PbBiO2F (space group P21/m), -1.5% uniaxial strain along [001] by SevenNet-l3i5 (machine-learned potential) => volume 18.9 Å³ per atom
AgCu₂SbTe₄ (space group I4̄2m, #121) by PBEsol => volume 28.7 Å³ per atom
HgCuSTe (space group R3m, #160) by PBEsol => volume 24.1 Å³ per atom
SnHfO₃ (space group R3m, #160) by r2SCAN => volume 14.2 Å³ per atom
MoPtZn (space group P4mm) by HSE06 => volume 14.8 Å³ per atom
PtSiS3 (space group C2/m) by SCAN+rVV10 => volume 20.9 Å³ per atom
BaCuBi (space group P6̄m2, #187) by r2SCAN => volume 30.9 Å³ per atom; vs experimental value: BaCuBi (P63/mmc): volume 30.43 Å³/atom (diffraction)
TaSi (space group Cmcm, #63) by OFR2 => volume 15.0 Å³ per atom
Y₂ZrP₃ (space group I4/mmm, #139), (001) in-plane biaxial strain of -0.5% by r2SCAN => volume 21.0 Å³ per atom
BeCd₂Hg₃Te₆ (space group P3m1, #156) by PET-MAD-S 1.6+D3(BJ) (machine-learned potential) => volume 32.6 Å³ per atom
Ti₂Ni₃Al (space group P4/mmm, #123) by AM05 => volume 12.6 Å³ per atom
Hf₂InN (space group P6₃/mmc, #194) by PET-OMat-S (machine-learned potential) => volume 17.0 Å³ per atom
ScIr₂Ga₂ (space group I4/mmm, #139) by AM05+U => volume 16.7 Å³ per atom
Sc₆AlN₇ (space group I4/mmm, #139) by N12 => volume 10.7 Å³ per atom
KInSi (space group P6̄m2, #187) by GAM => volume 32.8 Å³ per atom
MgZn4Se5 (space group R-3m) by r2SCAN => volume 19.1 Å³ per atom
SrZrPt₂ (space group P4/mmm, #123) by r2SCAN => volume 21.8 Å³ per atom
Pd9AgAu2 (space group P-3m1) by r²SCAN+SOC => volume 15.5 Å³ per atom
TaPt₆Al (space group P4/mmm, #123) by AM05 => volume 14.9 Å³ per atom
Ca₃AuN (space group Pm3̄m, #221) by optB86b-vdW => volume 21.9 Å³ per atom; vs experimental value: volume 22.42 Å³/atom (diffraction)
Al₃InNP₂As (space group Pm, #6) by PBEsol => volume 19.0 Å³ per atom
NaBeP (space group P6̄m2, #187) by HSE06 => volume 17.3 Å³ per atom
ordered In₀.₂₅Al₀.₇₅P (space group Amm2, #38) by GFN1-xTB (tight binding) => volume 22.7 Å³ per atom
KSrCO₃F (space group P6̄m2, #187) by MS2 => volume 16.1 Å³ per atom; vs experimental value: volume 16.07 Å³/atom (293 K, diffraction)
K2NiF4-type dicalcium silicate, (100) in-plane biaxial strain of -1% by PBE0 => volume 10.4 Å³ per atom; vs experimental value: unstrained Ca2SiO4 (P21/c): volume 12.32 Å³/atom (diffraction)
ordered Sc₀.₆Al₀.₄N (space group R3̄m, #166), (0001) in-plane biaxial strain of +2% by r²SCAN-L => volume 10.4 Å³ per atom
Pb₂Ge₃C (space group Cm, #8) by GAM => volume 26.7 Å³ per atom
HfCuNiAl (space group P6₃mc, #186) by MACE-MPA-0 (machine-learned potential) => volume 14.9 Å³ per atom
La₃YO (space group Pm3̄m, #221) by HSE06 => volume 28.1 Å³ per atom
Mg₂Y₆Ga₃Si (space group I4mm, #107) by r²SCAN+SOC => volume 24.0 Å³ per atom
Co₄Ni (space group Immm, #71) by r2SCAN => volume 10.7 Å³ per atom
wurtzite CdTe (space group P63mc), at 8 GPa by PBEsol => volume 29.8 Å³ per atom; vs experimental value: CdTe (F-43m) at ambient pressure: volume 34.01 Å³/atom (diffraction)